First-principles data

Task: estimate the DFT-PBEsol result for Zr₂AsP [P6₃/mmc, #194].
Answer: ρph(300 K) along the most conductive axis 20.50 μΩ cm, resistivity anisotropy ρ_max/ρ_min 1.41, electron-phonon resistivity at 77 K in the Ziman approximation 2.74 μΩ cm, phonon-limited temperature coefficient of resistivity α (300 K) 0.384 % per K, Drude scattering time τ at 300 K 25.2 fs and unscreened plasma energy ħω_p calculated with the PBEsol functional 2.93 eV

Q: What does DFT-r2SCAN give for ScPtBe [Cmcm, #63]?
A: The ρph(300 K) along the most conductive axis is 13.51 μΩ cm.

Q: What does DFT-PBEsol give for WC-type vanadium nitride?
A: The ρph(300 K) along the most conductive axis is 18.56 μΩ cm, the resistivity anisotropy ρ_max/ρ_min is 1.05, the electron-phonon resistivity at 77 K in the Ziman approximation is 0.54 μΩ cm, the phonon-limited temperature coefficient of resistivity α (300 K) is 0.580 % per K, the Drude scattering time τ at 300 K is 82.8 fs and the unscreened plasma energy ħω_p calculated with the PBEsol functional is 1.77 eV.
When VN (Fm-3m) is measured, the plasma energy is 6.4 eV (film, 300 nm, spectroscopic ellipsometry).

Task: estimate the DFT-r2SCAN result for CaSc₄B₄ON₂ [P3m1, #156].
Answer: ρph(300 K) along the most conductive axis 15.62 μΩ cm

Task: estimate the DFT-r2SCAN result for BaC₆ [P6₃/mmc, #194].
Answer: ρph(300 K) along the most conductive axis 6.40 μΩ cm, resistivity anisotropy ρ_max/ρ_min 4.16, ρph(77 K) from Ziman's formula with r2SCAN 1.40 μΩ cm, r2SCAN relative temperature coefficient of the electron-phonon resistivity, d(ln ρ)/dT, at 300 K 0.439 % per K, τ_Drude (300 K, r2SCAN) 16.8 fs and plasma energy ħω_p (r2SCAN) 5.83 eV

Q: What does DFT-PBEsol give for BaInO [Pmma, #51]?
A: The ρph(300 K) along the most conductive axis is 22.78 μΩ cm, the resistivity anisotropy ρ_max/ρ_min is 92.60, the electron-phonon resistivity at 77 K in the Ziman approximation is 8.15 μΩ cm, the phonon-limited temperature coefficient of resistivity α (300 K) is 0.345 % per K, the Drude scattering time τ at 300 K is 7.0 fs and the unscreened plasma energy ħω_p calculated with the PBEsol functional is 4.26 eV.

Q: What does DFT-r2SCAN give for Pd₃Zn₂ [Cmmm, #65] (spin-orbit: if heavy)?
A: The ρph(300 K) along the most conductive axis is 7.06 μΩ cm, the resistivity anisotropy ρ_max/ρ_min is 1.71, the phonon-limited resistivity at 77 K from the Ziman formula (r2SCAN, including any spin-orbit correction) is 1.85 μΩ cm, the phonon-limited TCR at 300 K (r2SCAN, including any SOC correction) is 0.348 % per K, the τ_Drude (300 K, r2SCAN, SOC-corrected where applicable) is 20.5 fs and the Drude plasma frequency from r2SCAN, SOC-corrected where applicable is 5.05 eV.

Q: What does DFT-r2SCAN give for NbBe2C2 [P-3m1]?
A: The ρph(300 K) along the most conductive axis is 23.65 μΩ cm, the resistivity anisotropy ρ_max/ρ_min is 1.28, the ρph(77 K) from Ziman's formula with r2SCAN is 3.03 μΩ cm, the r2SCAN relative temperature coefficient of the electron-phonon resistivity, d(ln ρ)/dT, at 300 K is 0.420 % per K, the τ_Drude (300 K, r2SCAN) is 6.1 fs and the plasma energy ħω_p (r2SCAN) is 5.59 eV.